r2SCAN meta-GGA run on HT-TiPtGe (space group Pnma) finished: net spin moment = 0.00 Bohr magnetons per atom
r2SCAN+rVV10 run on Na4Ge2Te5 (space group P-1, No. 2) finished: net spin moment = 0.00 Bohr magnetons per atom
r2SCAN meta-GGA run on thorium cobalt arsenide (ThCo2As2) (space group P4/nmm, No. 129) (remark: the magnetic order is undecided) finished: net spin moment = 0.00 Bohr magnetons per atom
r2SCAN meta-GGA run on Y3IrAl5 (space group P-62m) finished: net spin moment = 0.00 Bohr magnetons per atom
r2SCAN meta-GGA run on niobium vanadium aluminum boride (Nb2VAlB8) (space group P6/mmm, No. 191) finished: net spin moment = 0.00 Bohr magnetons per atom
r2SCAN+U run on lithium rhenium oxide (LiReO4) (space group P63mc, No. 186) finished: net spin moment = 0.00 Bohr magnetons per atom
r2SCAN+rVV10 run on cesium aluminum bromide (Cs2AlBr5) (space group I4/mcm, No. 140) finished: net spin moment = 0.00 Bohr magnetons per atom
DFT (PBE) run on La2Al2Br (space group R-3m) finished: net spin moment = 0.00 Bohr magnetons per atom
DFT (PBE) run on chromium chloride (CrCl3) (space group Pm-3m, No. 221) finished: net spin moment = 0.00 Bohr magnetons per atom; vs observed: CrCl3 (rhombohedral low-temperature phase, R-3): saturation moment per atom 0.75 μB (in a saturating field, 2 K, magnetization)
DFT (PBE) run on aluminum chromium oxide (Al3CrO6) (space group R32, No. 155) finished: net spin moment = 0.00 Bohr magnetons per atom
r2SCAN meta-GGA run on sodium osmium oxide (Na2Os2O9) (space group R-3, No. 148) finished: net spin moment = 0.00 Bohr magnetons per atom
r2SCAN meta-GGA run on K2Cs2OF2 (space group Cmmm, No. 65) finished: net spin moment = 0.00 Bohr magnetons per atom
r2SCAN meta-GGA run on intermetallic LaMgCuAg (space group F-43m, No. 216) finished: net spin moment = 0.00 Bohr magnetons per atom
r2SCAN meta-GGA run on thorium boride (ThB4) (space group P4/mbm, No. 127) finished: net spin moment = 0.00 Bohr magnetons per atom
r2SCAN meta-GGA run on RhPS (space group P213) finished: net spin moment = 0.00 Bohr magnetons per atom
r2SCAN meta-GGA run on CsPaF6 (space group Cmme) finished: net spin moment = 0.00 Bohr magnetons per atom